DFT results

Ag2InBi3 (Amm2), +0.5% biaxial strain in the (001) plane by PET-OMat-S (machine-learned potential) (remark: doubtful: it relaxed to a cell whose proportions differ from the given one's by over 8%) → average volume per atom 27.5 Å^3/atom
Ba2AuIn7 (P-4m2, No. 115) by r2SCAN meta-GGA → heat of formation -0.53 eV per atom
Ba2Bi2Se7 (Imma) by MACE-MPA-0 (machine-learned potential) → min. optical phonon freq. at Γ (imag. as negative) -105.4 cm-1
Zr5In2N3 (R-3m, No. 166) by DFT (PBEsol) → heat of formation -1.37 eV per atom
Mo2ZnO4 (Fd-3m, No. 227), +0.75% uniaxial strain parallel to [110] by PET-MAD-S 1.6 (machine-learned potential) → E_strain 0.100 meV/atom, axial stress under uniaxial loading (tensile positive) 0.347 GPa
V5CoSi2 (P-4m2, No. 115) by r2SCAN-L → near-Fermi-level density of states (DOS, window half-width ≈ 0.2 eV) 0.781 states/eV per atom
LiAgAl2Se4 (I-42m, No. 121) by DFT-LDA (remark: doubtful) → directional harmonic mean hole mass ⟨1/mh*⟩⁻¹ 0.849 m0
Pb7Bi2 (P-31m) by AM05 → theoretical Eg 0.00 eV
Y4AuAsSe2 (Imma, No. 74) by PET-OMAD-S (machine-learned potential) → K0 78 GPa
MgCd2ZnTe4 (R3m), -0.75% biaxial strain in the (0001) plane by DFT (PBEsol) → average volume per atom 32.1 Å^3/atom
HfZrAg (I4mm, No. 107) by N12 → longitudinal sound speed in the polycrystalline material 4.153 km s⁻¹, transverse wave speed cT in a polycrystalline solid 2.162 km s⁻¹, Debye temperature from elastic constants 263.2 K
BeCu2SiS4 (Aem2, No. 39) by r2SCAN+D3(BJ) (remark: doubtful) → directional harmonic mean hole mass ⟨1/mh*⟩⁻¹ 1.105 m0
C2As2F12N2Te4 (P2_1/c, No. 14), under 4 GPa by r2SCAN+rVV10 → effective mass of electrons 1.06 m0
Ca2PdPt5Al4 (Cmmm, No. 65) by HSE06 hybrid DFT (remark: doubtful) → near-Fermi-level density of states (DOS, window half-width ≈ 0.4 eV) 0.209 states/eV per atom
zirconia (P4_2/nmc, No. 137), +2.25% shear, axes [001] and [110] by HSE06 hybrid DFT → theoretical Eg 5.74 eV; vs experiment: unstrained ZrO2 (tetragonal, P42/nmc): band gap 5.8 eV
Cu4P3S4 (P-1, No. 2) by DFT (PBEsol) → average volume per atom 17.8 Å^3/atom
K2AlH5 (P4/mmm, No. 123) by AK13 → mean high-frequency relative permittivity 2.233, direction-averaged n(0) 1.494, linear birefringence (e-ray index minus o-ray index) 0.074
manganese hexafluorozirconate (R-3, No. 148) by DFT (PBEsol) (remark: doubtful) → ν (Hill average) -0.018
1T-tin diselenide by DFT-LDA → average volume per atom 24.7 Å^3/atom; vs experiment: volume 25.74 Å³/atom (diffraction)
Cu3CdHfO6 (R3m, No. 160) by vdW-DF-C09 → near-Fermi-level density of states (DOS, window half-width ≈ 0.4 eV) 0.907 states/eV per atom, largest atomic spin magnetic moment 0.001 μ_B
ZnIn3AsTe4 (P1, No. 1), ordering with P1 symmetry, 44% of pairs unlike by PET-OMat-S (machine-learned potential) → heat of formation -0.35 eV per atom
CaHgZnSi2 (I-4m2, No. 119) by HISS → average volume per atom 19.9 Å^3/atom
HfTi2N3 (P2_1/m, No. 11) by MACE-MPA-0 (machine-learned potential) → average volume per atom 10.3 Å^3/atom
MgSnZn4O6 (P3, No. 143) by DD-RSH-CAM → theoretical Eg 3.34 eV
Cu2Ni3Sn2 (C2/m, No. 12) by DFT (PBEsol) → heat of formation 0.07 eV per atom
Ge2Te5 (C2/m) by HSE06 hybrid DFT → a-axis lattice constant 14.10 Å, lattice parameter b 4.148 Å, c 9.767 Å, mass density 5.631 g/cm3, nearest-neighbor distance averaged over all atoms 2.735 Å, β (conventional cell) 126.1 °
HfPtS4 (P1) by r2SCAN+D3(BJ) → effective mass of electrons 0.79 m0
Mo3AlC2 MAX phase by HSE06 hybrid DFT (remark: without LO-TO splitting) → highest phonon wavenumber at q = 0 (without LO–TO splitting) 667 cm-1
Ti3Nb3C4 (P3m1, No. 156), at the lattice parameters of Ti3Cr3C4 by DFT (PBEsol) → near-Fermi-level density of states (DOS, window half-width ≈ 0.2 eV) 0.412 states/eV per atom
SrPbZnSb2 (Cmc2_1, No. 36) by r2SCAN meta-GGA → mass density 6.504 g/cm3, nearest-neighbor distance averaged over all atoms 2.964 Å, a-axis lattice constant 4.759 Å, lattice parameter b 17.50 Å, c 7.404 Å, average distance from the Pb site to its 14 nearest neighbors 3.540 Å
V2Ti2O7 (C2/m, No. 12) by DFT-LDA → near-Fermi-level density of states (DOS, window half-width ≈ 0.4 eV) 0.510 states/eV per atom, spin polarization around the Fermi energy 95.16 %, largest atomic spin magnetic moment 1.798 μ_B
Fe8GaN4 (I4/m, No. 87) by DFT (PBEsol) → heat of formation -0.15 eV per atom